PET-OMat-S (machine-learned potential) run on hexagonal Cu₂Ge (P6̄2m, hexagonal) finished: atomic volume = 13.5 Å^3/atom
BEEF-vdW run on Ag2ZnSnS4 (I-42m) finished: atomic volume = 24.2 Å^3/atom
HSE06+D3 run on rhombohedral Cu₂TeI₆ (R3̄, rhombohedral) finished: atomic volume = 36.8 Å^3/atom
PBEsol+D3(BJ) run on tetragonal AuAg (I4₁/amd, tetragonal) finished: atomic volume = 16.2 Å^3/atom
HSE run on trigonal Li₂PbF₆ (P3̄1m, trigonal) finished: atomic volume = 11.4 Å^3/atom
r²SCAN run on tetragonal HfTi₄MoN₆ (P4/mmm, tetragonal) finished: atomic volume = 10.0 Å^3/atom
HSE run on Ag2CuGeS4 (I-4) finished: atomic volume = 21.0 Å^3/atom
MACE-MPA-0 (machine-learned potential) run on Sn5Ge2Si3 (Imm2) finished: atomic volume = 27.9 Å^3/atom
GGA-PBEsol run on rhombohedral LuNiCuZn (R3m, rhombohedral) finished: atomic volume = 15.6 Å^3/atom
r2SCAN+SOC run on Sc3SeS (P2/m) finished: atomic volume = 20.8 Å^3/atom
GFN1-xTB (tight binding) run on rock-salt PbSe (Fm-3m) finished: atomic volume = 26.0 Å^3/atom; vs experiment: volume 28.71 Å³/atom (diffraction)
vdW-DF2 run on tetragonal TiPd₇ (I4/mmm, tetragonal), biaxially strained by +2.4% in the (100) plane finished: atomic volume = 17.0 Å^3/atom
r²SCAN run on cubic Li₃Sb (Fm3̄m, cubic) finished: atomic volume = 17.4 Å^3/atom; vs experiment: volume 17.64 Å³/atom (diffraction)
HSE run on rhombohedral HfCuAg₃Zn (R3m, rhombohedral) finished: atomic volume = 17.2 Å^3/atom
HSE run on trigonal In₅AlN₆ (P3m1, trigonal) finished: atomic volume = 14.6 Å^3/atom
MACE-MPA-0 (machine-learned potential) run on hexagonal LaRuGe (P6₃/mmc, hexagonal) finished: atomic volume = 22.4 Å^3/atom
GGA-PBEsol run on trigonal HgAlSBr (P3m1, trigonal) finished: atomic volume = 26.8 Å^3/atom
PET-MAD-S 1.6 (machine-learned potential) run on rhombohedral HgZrF₆ (R3̄, rhombohedral) (remark: doubtful: it relaxed to a cell whose proportions differ from the given one's by over 8%) finished: atomic volume = 16.6 Å^3/atom
DFT-LDA run on orthorhombic CuC₂N₃ (Cmcm, orthorhombic) (remark: doubtful: it relaxed to a cell whose proportions differ from the given one's by over 8%) finished: atomic volume = 12.1 Å^3/atom
HSE run on stannite-type Cu₂ZnSiTe₄, biaxially strained by -1.2% in the (100) plane finished: atomic volume = 26.6 Å^3/atom
r²SCAN run on hcp Au (P63/mmc) finished: atomic volume = 17.6 Å^3/atom; vs experiment: volume 17.77 Å³/atom (diffraction)
PET-MAD-S 1.6 (machine-learned potential) run on tetragonal Mg₂TeF₂ (I4/mmm, tetragonal) finished: atomic volume = 15.5 Å^3/atom
r²SCAN run on orthorhombic ordered Sr₀.₅Ca₀.₅Au (Amm2, orthorhombic) finished: atomic volume = 27.4 Å^3/atom
HSE run on monoclinic PbSi₂Ge₂ (Cm, monoclinic) finished: atomic volume = 24.6 Å^3/atom
r²SCAN run on Cs3ZnF6 (P-1) finished: atomic volume = 20.6 Å^3/atom
r2SCAN+D3(BJ) run on hexagonal NaSnN (P6₃mc, hexagonal) finished: atomic volume = 17.0 Å^3/atom; vs experiment: volume 17.44 Å³/atom (220 K, diffraction)
r²SCAN run on monoclinic LaIn₂BiTe₃S (Pm, monoclinic) finished: atomic volume = 34.8 Å^3/atom
SevenNet-0 (machine-learned potential) run on tetragonal LaY₄Cu (P4/mmm, tetragonal) finished: atomic volume = 29.7 Å^3/atom
r2SCAN+rVV10 run on orthorhombic SnO₂ (Pbca, orthorhombic) finished: atomic volume = 10.9 Å^3/atom; vs experiment: SnO2 (P42/mnm): volume 11.91 Å³/atom (diffraction)
SCAN+rVV10 run on tetragonal LaPtSi (I4₁md, tetragonal) finished: atomic volume = 21.7 Å^3/atom
GGA-PBEsol run on rhombohedral CdScAsS (R3m, rhombohedral) finished: atomic volume = 26.1 Å^3/atom
MACE-MPA-0 (machine-learned potential) run on HfPt3Zr4N2 (Fmmm) (remark: doubtful: it relaxed to a cell whose proportions differ from the given one's by over 8%) finished: atomic volume = 16.6 Å^3/atom